L12 Pt3V, at the lattice parameters of FePt3; DFT-PBEsol (remark: doubtful); average DOS within approximately ±0.2 eV of the Fermi level: 1.054 states/eV per atom
TiMoRu2N2 (space group P4mm); revPBE; average DOS within approximately ±0.2 eV of the Fermi level: 0.771 states/eV per atom
lead niobium sulfide (PbNb2S6), sheet; DFT-PBE (remark: doubtful); average DOS within approximately ±0.2 eV of the Fermi level: 0.279 states/eV per atom
NaCl-type BiGd, under biaxial strain of -0.8% in the (111) plane; DFT (LDA) (remark: doubtful); average DOS within approximately ±0.2 eV of the Fermi level: 0.158 states/eV per atom; spin polarisation of the electronic states near the Fermi level: 14.66 %
Al-Cu compound Al2Cu (space group No. 139), under an applied pressure of 6 GPa; DFT-PBEsol; average DOS within approximately ±0.2 eV of the Fermi level: 0.361 states/eV per atom
Ba-Tl-Cd-Sn compound Ba4TlCdSn2 (space group No. 166), at the lattice parameters of Ba4HgCdSn2; DFT-PBE; average DOS within approximately ±0.2 eV of the Fermi level: 0.728 states/eV per atom
Nb2CAs MAX phase (space group No. 194); DFT-PBEsol; average DOS within approximately ±0.2 eV of the Fermi level: 0.362 states/eV per atom
strontium palladium germanide (SrPd2Ge2) (space group No. 139); DFT-r2SCAN; average DOS within approximately ±0.2 eV of the Fermi level: 0.516 states/eV per atom
W-Nb compound WNb (space group No. 65); revPBE; average DOS within approximately ±0.2 eV of the Fermi level: 0.688 states/eV per atom; average band velocity magnitude at EF: 6.886 10⁵ m/s; G_VRH: 75.31 GPa; modulus of elasticity (Hill average): 204.2 GPa; Poisson's ratio νH in the Hill approximation: 0.355; speed of sound (longitudinal, polycrystalline): 5.011 km s⁻¹
ZrTiSiGe (space group Pm), +1.5% biaxial strain in the (001) plane; AM05; average DOS within approximately ±0.2 eV of the Fermi level: 0.278 states/eV per atom
barium copper cobalt arsenide (BaCuCoAs2) (space group No. 119), -3% equibiaxial strain in (001), other strain components zero; DFT-PBE; average DOS within approximately ±0.2 eV of the Fermi level: 0.816 states/eV per atom; spin polarisation of the electronic states near the Fermi level: -18.84 %; highest spin moment of any atom: 0.622 Bohr magnetons; E_strained − E_unstrained: 18.79 meV per atom; mean biaxial stress (tension positive): -5.078 GPa
Ga-Al compound Ga3Al (space group No. 139), under an applied pressure of 16 GPa; DFT-PBE; average DOS within approximately ±0.2 eV of the Fermi level: 0.379 states/eV per atom
niobium molybdenum nitride (NbMoN2) (space group No. 164); DFT-PBEsol; average DOS within approximately ±0.2 eV of the Fermi level: 0.386 states/eV per atom
Nb4CN3 (space group P-3m1); DFT-PBEsol; average DOS within approximately ±0.2 eV of the Fermi level: 0.361 states/eV per atom
tungsten molybdenum selenide (WMoSe6) (space group No. 99); rSCAN (remark: doubtful); average DOS within approximately ±0.2 eV of the Fermi level: 0.301 states/eV per atom
vanadium gallium silicide (V6GaSi) (space group No. 200), under biaxial strain of +3% in the (001) plane; AM05; average DOS within approximately ±0.2 eV of the Fermi level: 1.532 states/eV per atom; highest spin moment of any atom: 0.000 Bohr magnetons
Ag-Cu-Sn compound Ag3CuSn2 (space group No. 71); DFT-PBE; average DOS within approximately ±0.2 eV of the Fermi level: 0.364 states/eV per atom
B2 CoTi (space group Pm-3m); r2SCAN+rVV10; average DOS within approximately ±0.2 eV of the Fermi level: 0.618 states/eV per atom; average band velocity magnitude at EF: 4.121 10⁵ m/s; highest spin moment of any atom: 1.362 Bohr magnetons
cubic FeLaO3, under an applied pressure of 2 GPa; DFT-PBE; average DOS within approximately ±0.2 eV of the Fermi level: 0.493 states/eV per atom; spin polarisation of the electronic states near the Fermi level: -59.51 %; highest spin moment of any atom: 2.586 Bohr magnetons [lab value: FeLaO3 (orthorhombic perovskite, Pnma) at ambient pressure: ordered moment = 4.6 μB (for Fe)]
Zr-V-Ni compound Zr2V3Ni (space group No. 166); WC; average DOS within approximately ±0.2 eV of the Fermi level: 1.134 states/eV per atom
silver selenide (Ag4Se3) (space group No. 166); RPBE; average DOS within approximately ±0.2 eV of the Fermi level: 0.626 states/eV per atom
Ni3PtGeSi3 (space group No. 6), under biaxial strain of +1% in the (010) plane; DFT-PBE; average DOS within approximately ±0.2 eV of the Fermi level: 0.321 states/eV per atom; E_strained − E_unstrained: 1.589 meV per atom; mean biaxial stress (tension positive): 1.895 GPa
titanium niobium nitride (Ti2NbN3) (space group No. 71), +2.25% equibiaxial strain in (001), other strain components zero; rev-vdW-DF2; average DOS within approximately ±0.2 eV of the Fermi level: 0.456 states/eV per atom
Cu-Zr compound CuZr (space group No. 166); DFT-PBE; average DOS within approximately ±0.2 eV of the Fermi level: 1.063 states/eV per atom; average band velocity magnitude at EF: 3.988 10⁵ m/s